First-principles data

crystal; symmetry; method; remark; result; experimental value
La8Co3Ir2; C2/m; r²SCAN; -; "Fermi-level DOS projected onto La 5d orbitals (per eV per La atom) 0.64; Fermi-level DOS projected onto La 4f orbitals (per eV per La atom) 0.066; Fermi-level DOS projected onto Co 3d orbitals (per eV per Co atom) 0.27; Fermi-level DOS projected onto Ir 5d orbitals (per eV per Ir atom) 0.17"; -
sabinaite (Na₄Zr₂TiO₄(CO₃)₄); -; r2SCAN shifted to the HSE06 gap; -; "static refractive index n(0) 1.78; ε∞ 3.18; n at 589 nm 1.81; birefringence Δn at long wavelengths 0.098; 589 nm birefringence 0.102; V-number 38"; -
Fe4O2(O3)(AsO4)3(O2)2; Cmm2; r2SCAN+U; -; V/N 19 Å³ per atom; -
BaAuSn; Imm2; r²SCAN; -; "R at λ = 450 nm 51 %; R at λ = 550 nm 52 %; R at λ = 633 nm 50 %; R at λ = 650 nm 49 %"; -
Y₂SnAs; Cmcm; r2SCAN+rVV10; -; "free-carrier plasma energy without interband screening 2.79 eV; smallest principal Drude plasma energy ħω_p 2.19 eV; lowest plasmon energy 15.12 eV; solar absorptance at zero transmittance 59 %; daylight transmission at 10 nm thickness 35 %; width of the hyperbolic region 0.00 eV"; -
NaTaSiO₅; C2/c; r²SCAN; -; "E_hull 0.0 meV atom⁻¹; cohesive energy per atom 6.45 eV/atom; density ρ 5.31 g/cc; E_form (SOC) -2.961 eV/atom"; -
MnSb₂Se₄; C2/m; HSE; -; computed band gap Eg 1.4 eV; band gap 0.31 eV (powder, infrared diffuse reflectance)
CoNi₁₅Al₄; P4/mmm; r²SCAN; -; "normalized volume derivative of the magnetic moment, (V/M)(dM/dV) 0.82; bulk modulus −V(∂P/∂V) 205 GPa"; -
YAg₃Ga₃; P2₁/m; r²SCAN; -; "Fermi-level DOS projected onto Y 4d orbitals (per eV per Y atom) 0.70; Fermi-level DOS projected onto Ag 4d orbitals (per eV per Ag atom) 0.051; Fermi-level DOS projected onto Ga 4s orbitals (per eV per Ga atom) 0.048; Fermi-level DOS projected onto Ga 4p orbitals (per eV per Ga atom) 0.29"; -
SrCu₂In₅; Immm; r²SCAN; metallic, and in good metals electrons carry most of the heat; "K/G 1.86; longitudinal speed of sound 3.73 km s⁻¹; transverse speed of sound 2.09 km s⁻¹; average elastic wave velocity vm 2.32 km s⁻¹; θD 243 K; amorphous limit of the lattice thermal conductivity 0.54 W/(m K)"; -
VFeRuPt; Pmmm; r²SCAN; -; computed band gap Eg 0.0 eV; -
Ba₂Ag₅Al₅; Amm2; r²SCAN; -; heat of formation -0.3 eV/atom; -
BiTaO₄ (bismuth orthotantalate); I4₁/a; r²SCAN; -; average electron effective mass 1.30 m0; -
Tl₂ThBr₆; P2₁/c; r2SCAN+rVV10; -; splitting of the top two valence bands 0.00 eV; -
RbTl₃Ce₂Se₆; C2/m; r2SCAN+rVV10; -; "nearest-neighbour Ce–Se distance 2.68 Å; nearest-neighbour Tl–Se distance 3.09 Å; nearest-neighbour Rb–Se distance 3.29 Å"; -
C₂H₆ClN₅; P2₁2₁2₁; r2SCAN+rVV10 shifted to the HSE06 gap; -; "refractive index for 589 nm light polarised parallel to the a-axis 1.75; n (E ∥ b, λ = 589 nm) 1.89; refractive index at 589 nm for light polarized along c 1.63"; -
Ag₄PdF₇; P1; r2SCAN shifted to the HSE06 gap; -; "principal index of refraction at λ = 589 nm with vibration direction 37° from c 2.04; 589 nm refractive index along an indicatrix axis inclined at 47° to b 1.38; refractive index n at 36° from [100] (λ = 589 nm) 1.67"; -
LaMnGe₃; P6₃/mmc; r²SCAN; -; "interband contribution to ε2 at 3 eV 18; interband contribution to ε2 at 5 eV 9.8"; -
MgZrIn₂; P4/mmm; r²SCAN; -; heat of formation -0.4 eV/atom; -
Hf2MoNi; Fm-3m; r²SCAN; -; N(EF) with SOC 0.48 per eV per atom; -
CsCeBeSe4; P21/m; r2SCAN+rVV10; -; "saturation magnetisation μ_0M_s 0.010 T; spin polarization ratio at the Fermi level 76 %"; -
Ca₂Rh₄PdSb₃; P-4m2; r²SCAN; -; "width of the hyperbolic region 0.00 eV; average imaginary part of the interband relative permittivity (800–2500 nm) 33"; -
Rb2MnSiTe4; I-42m; r2SCAN+rVV10; -; V/N 34 Å³ per atom; -
SnI2O6F2; P21; r²SCAN; -; Eg (r2SCAN, no SOC) 4.03 eV; band gap 4.08 eV
NiIrSe₄; P2/m; r2SCAN+rVV10; -; "free-carrier plasma energy without interband screening 3.20 eV; smallest principal Drude plasma energy ħω_p 2.07 eV; lowest plasmon energy 21.72 eV; plasmonic quality factor −ε1/ε2 at 633 nm 0.17; solar absorptance at zero transmittance 45 %; daylight transmission at 10 nm thickness 28 %"; -
CoInNbS₃; P2₁/m; r²SCAN; -; "Fermi-level DOS projected onto Co 3d orbitals (per eV per Co atom) 0.23; Fermi-level DOS projected onto In 5s orbitals (per eV per In atom) 0.015; Fermi-level DOS projected onto In 5p orbitals (per eV per In atom) 0.018; Fermi-level DOS projected onto Nb 4d orbitals (per eV per Nb atom) 0.26; Fermi-level DOS projected onto S 3p orbitals (per eV per S atom) 0.040"; -
CeNpO₂Te; I4mm; r²SCAN; -; V/N 21 Å³ per atom; -
Ca₂CrAl₃; P6₃/mmc; r²SCAN; -; V/N 21 Å³ per atom; -
MgIr₂; C2/m; r²SCAN; -; V/N 15 Å³ per atom; MgIr2 (P63/mmc): volume 16.17 Å³/atom (diffraction)
Ba₂PtZn₃; Fmmm; r²SCAN; -; K0 40 GPa; -
Cs₂AgPuBr₆; Fm-3m; r2SCAN+rVV10; -; "n-type DOS effective mass 8.1 m0; conduction band effective density of states Nc at 300 K 5.8e+20 per cm³; CB1–CB2 separation within the CBM spin channel 0.00 eV; mdh* 23 m0; hole effective density of states (Nv) at 300 K 2.7e+21 per cm³; valence-band separation Ev1 − Ev2 within the VBM spin channel 0.18 eV"; -
HfTa₅Nb₆; Immm; r²SCAN; -; "⟨V_Bader⟩(Hf) 16.1 Å3; ⟨V_Bader⟩(Ta) 19.3 Å3; ⟨V_Bader⟩(Nb) 17.9 Å3"; -